TlSmW2O8 (C2/c): calculated and measured properties

Volume. Calculations give 13.72 Å³/atom with r2SCAN meta-GGA, 13.82 Å³/atom with HSE06 hybrid DFT and 13.51 Å³/atom with r²SCAN+rVV10. Experiment gives 13.82 Å³/atom (diffraction).